DFT results

Within PBE+D3(BJ), InS (P6$_{3}$/mmc) (input structure in space group P63/mmc) is found to have a heat of formation of -0.59 eV/atom. Measurements on InS (Pnnm) find a formation enthalpy of -33 kcal/mol, or -0.716 eV/atom (298 K).
rock-salt YbSe (Fm-3m) was studied in LDA, where its calculated band gap equals 0.00 eV. In the lab, it shows an optical gap of 1.5 eV (optical absorption).
O$_{3}$PbTi (Pm$\bar{3}$m) (at the lattice parameters of PbZrO$_{3}$) was studied in PET-OMAD-S (machine-learned potential), where its longitudinal wave speed c$_{L}$ in a polycrystal equals 4.722 km s⁻¹, its aggregate shear-wave velocity V$_{S}$ equals 2.758 km s⁻¹ and its Debye temperature derived from elastic moduli equals 376.1 K. Measurements on unstrained O3PbTi (P4mm) find a Debye temperature of 337 K (polycrystal, calorimetric, specific heat).
Within revPBE, an ultrathin sheet of Re$_{2}$S$_{6}$W is found to have an ionization potential of 4.55 eV.
wurtzite CdSe (P63mc) (+0.5% uniaxial strain along [0001]) was studied in PBE, where its volume equals 29.9 Å3/atom. In experiments on unstrained CdSe (P63mc), the volume is 28.05 Å³/atom (diffraction).
ordered Sc$_{0.2}$Ga$_{0.4}$Al$_{0.4}$N (C2/m) was studied in LDA, where its volume equals 9.2 Å3/atom.
ordered TaW$_{0.5}$Mo$_{0.5}$S$_{4}$ (Cm) ((001)-plane biaxial strain: +2.4%, cell clamped out of plane) was studied in r²SCAN, where its DOS within ~0.4 eV of E$_{F}$ equals 0.365 states/eV per atom.
Within PBE, GePdPtSi (P2$_{1}$) is found to have a volume of 16.8 Å3/atom.
Within PBE+D3(BJ), ordered TiCl$_{1.5}$I$_{1.5}$ (Pm) (under uniaxial strain of +1.5% in the [010] direction) is found to have a lattice parameter along the a axis of 6.344 Å, a length of lattice vector b of 6.022 Å, a c lattice constant of 6.953 Å, a crystallographic density D$_{x}$ of 4.066 g/cm^3, a mean NN distance of 2.541 Å and a min. I–1NN distance of 2.743 Å.
α-AlLiO$_{2}$ (under 6 GPa pressure) was studied in PBE, where its directionally averaged hole effective mass (harmonic mean) equals 1.732 m_e.
ScTe (P6$_{3}$/mmc) was studied in PBEsol, where its heat of formation equals -1.21 eV/atom.
Within PET-OMAD-S (machine-learned potential), ZrSi2-type Ge$_{2}$Hf ((001) biaxial strain, ε = -1%) is found to have a strain energy E$_{s}$ of 1.895 meV/atom and an average in-plane stress (tensile positive) of -1.740 GPa.
Within PBEsol, AlGaNiPd (P4mm) is found to have a lattice parameter along the a axis of 2.942 Å, a c lattice constant of 6.000 Å, a crystallographic density D$_{x}$ of 8.371 g/cm^3 and a mean NN distance of 2.523 Å.
Within PBE, Ba$_{2}$O$_{6}$SnZr (Fm$\bar{3}$m) is found to have a volume of 15.0 Å3/atom.
Within PBEsol, cubic perovskite O$_{3}$SrTi ((001)-plane biaxial strain: +4.5%, cell clamped out of plane) is found to have a strain energy E$_{s}$ of 56.83 meV/atom and an average in-plane stress (tensile positive) of 15.56 GPa.
ordered InSe$_{0.125}$S$_{0.125}$Te$_{0.75}$ (Cmm2) was studied in PBEsol0, where its calculated minimum vertical band gap equals 1.079 eV.